First-principles data

According to MACE-MPA-0 (machine-learned potential), Na2TaNbO6 in R-3 has an atomic volume of 12.3 Å3/atom.

According to revPBE, ordered Ba0.75Sr0.25 in Fm-3m has an atomic volume of 57.0 Å3/atom.

According to MACE-MPA-0 (machine-learned potential), La4HfZr2O12 in R-3 has an atomic volume of 14.0 Å3/atom.

According to PBEsol, GaAl5As6 in Pm has an atomic volume of 22.9 Å3/atom.

At the PBEsol level, La4ScIn3O12 in P-1 shows an atomic volume of 13.7 Å3/atom.

At the PBE level, Pb6SSe5 in C2/m shows an atomic volume of 29.6 Å3/atom.

At the PET-MAD-S 1.6 (machine-learned potential) level, Sn4Cu3Au in P-3m1 shows an atomic volume of 19.7 Å3/atom.

At the r2SCAN level, ordered Mg0.3Cd0.5Zn0.2S0.6Se0.4 in P1 shows an atomic volume of 24.5 Å3/atom.

According to PET-OMAD-S (machine-learned potential), YGa2 in P6/mmm has an atomic volume of 20.2 Å3/atom. Experiment gives it a volume of 21.05 Å³/atom (diffraction).

According to EAM (force field), Pt2Ni3 in C2/m has an atomic volume of 12.1 Å3/atom.

According to PBEsol, Cu3In2AlO6 in C2/m has an atomic volume of 12.4 Å3/atom.

At the SCAN level, Mg3SbAs in Cmme shows an atomic volume of 25.8 Å3/atom.

At the r2SCAN level, AlIn3BP5 in Cm shows an atomic volume of 21.3 Å3/atom.

At the PET-OMat-S (machine-learned potential) level, Si3C in R3m shows an atomic volume of 14.8 Å3/atom.

According to SCAN, Si3Ge2C3 in Cmm2 has an atomic volume of 13.3 Å3/atom.

According to EAM (force field), L12 Cu3Ag in Pm-3m has an atomic volume of 13.3 Å3/atom.